First-principles data

Formula  Symmetry  System  Theory  Remark  Result  experiment
Pb3HgSeTe3 (010)  Amm2  t_film = 18.2 Å  MACE-MPA-0 (machine-learned potential)  -  specific surface energy 0.18 J/m2  -
T2-MgAl2C2 (10-11)  -  t_film = 7.9 Å  PBEsol+D3  -  ionization potential 3.63 eV  -
ordered Cd0.5Zn0.5Te  Cm  -  MACE-MPA-0+D3(BJ) (machine-learned potential)  -  cell volume per atom 31.7 Å³/atom  -
CsYCdN2  P222  -  MACE-MPA-0 (machine-learned potential)  -  E_form -0.23 eV/atom  -
B2 BeCo  -  Al atom occupying a Be lattice site, on 1 of 16 sublattice sites  r2SCAN  -  substitutional energy -0.47 eV  -
AuCu3Sn4  P-3m1  Ge substituting for Sn (next to 3 Au and 3 Cu), 6.25% Ge  PBE  -  density of electronic states g(E) within roughly 0.4 eV on either side of the Fermi level 0.308 states/eV per atom  -
BiSb3Se3Te3  Cm  -  r2SCAN+D3(BJ)  -  average distance between Sb and its 6 nearest neighbours 2.990 angstrom; average distance between Bi and its 6 nearest neighbours 3.046 angstrom  -
SiC3  R3m  neutral vacant C site (next to 3 C and 1 Si), in-plane biaxial strain of -0.75%, (0001) orientation (pseudocubic {111}), 28-atom simulation cell  WC  doubtful: the moment doesn't fit the electron count, so bands are partly filled on this k-mesh  total spin moment per cell 0.713 Bohr magnetons; largest on-site spin moment 0.057 Bohr magnetons  -
Cu  -  (0001) thin film, about 10 Å thick, with cobalt in place of the outermost copper  PBEsol  -  density of electronic states g(E) within roughly 0.2 eV on either side of the Fermi level 0.916 states/eV per atom; spin polarization near EF -62.21 %; largest on-site spin moment 1.747 Bohr magnetons  -
Mg3P2  Ia-3  -  LDA  -  cell length a 11.89 angstrom  a = 12.03 Å (cubic, anti-Mn2O3 type)
Ba3SiO5  I4/mcm  -  rigid-ion Morse (force field)  -  cell volume per atom 17.0 Å³/atom  volume = 16.62 Å³/atom (diffraction)
orthorhombic PbO  -  Ga atom occupying a Pb lattice site, on 1 of 16 sublattice sites  r2SCAN+rVV10  -  cell length a 5.919 angstrom; b-axis length 5.507 angstrom; c 4.655 angstrom; average of the 4 shortest interatomic distances from the doping site 2.042 angstrom; change in average atomic volume -1.340 %  -
zinc-blende AlAs (110)  -  t_film = 16.2 Å  PBE  -  CBM depth below vacuum 4.28 eV  AlAs (F-43m): electron affinity = 3.5 eV (300 K)
ordered Ge0.5Si0.5O2 (001)  P21/c  t_film = 7.0 Å  PBEsol  -  theoretical smallest direct gap 2.921 eV  -
ordered NbSe1.75Te0.25  P3m1  neutral vacant Se site (site 5 of 7), 36-atom simulation cell, with respect to the elemental phases  PET-OMat-S (machine-learned potential)  doubtful: it includes the strain energy of another functional's geometry  energy of formation 2.68 eV  -
PdPtS2  P2/m  -  MACE-MPA-0 (machine-learned potential)  -  cell volume per atom 19.2 Å³/atom  -
TiVS2Se2  P3m1  Cl substituting for S (next to 3 Ti), 25% Cl  PBEsol  -  density of electronic states g(E) within roughly 0.4 eV on either side of the Fermi level 0.507 states/eV per atom; spin polarization near EF -6.83 %; total spin moment per cell 2.019 Bohr magnetons; largest on-site spin moment 0.808 Bohr magnetons  -
Zn3CdTeSe2S  Cm  -  Stillinger-Weber (force field)  -  Hill-averaged shear modulus GH 32.00 GPa; E_Hill 83.15 GPa; ω_max(Γ) of the simulation cell 408.7 cm⁻¹; mixing energy relative to Zn4TeSe2S and Cd4TeSe2S in the P-42m structure 10.02 meV per atom; Poisson's ratio (Hill) 0.299; longitudinal sound velocity vl (polycrystalline) 4.605 km s⁻¹  -
AlGa2As3 (11-20)  P3m1  t_film = 8.0 Å  r2SCAN  -  mean distance to the closest neighbouring atom 2.433 angstrom; slab thickness between the outermost nuclei 6.509 angstrom; shortest interatomic distance d_min 2.419 angstrom  -
TaWMo2N4  P3m1  neutral Mo-on-Ta antisite, calculated in a cell of 32 atoms  PBEsol  -  avg. 1NN radial relaxation around the defect (+ outward, − inward) -0.010 angstrom; largest displacement of a host atom 0.018 angstrom  -
Li4AgCuBi2  R3m  Sn atom occupying a Bi lattice site (next to 3 Ag, 1 Cu and 10 Li), 12.5% Sn doping  vdW-DF-cx  -  density of electronic states g(E) within roughly 0.4 eV on either side of the Fermi level 0.092 states/eV per atom  -
ordered W0.5Mo0.5Ni2 (100)  C2/m  t_film = 15.2 Å  PBEsol  -  specific surface energy 2.95 J/m2  -
HfSiO4  P63mc  (10-10) surface, 5.1 Å film  PBE  -  specific surface energy 0.43 J/m2  -
NaBiF4  R-3m  Cd atom occupying a Bi lattice site, on 1 of 4 sublattice sites  LDA  doubtful: the moment doesn't fit the electron count, so bands are partly filled on this k-mesh  theoretical largest energy gap near the Fermi level 4.604 eV; theoretical gap between the highest occupied and lowest unoccupied levels 0.000 eV  -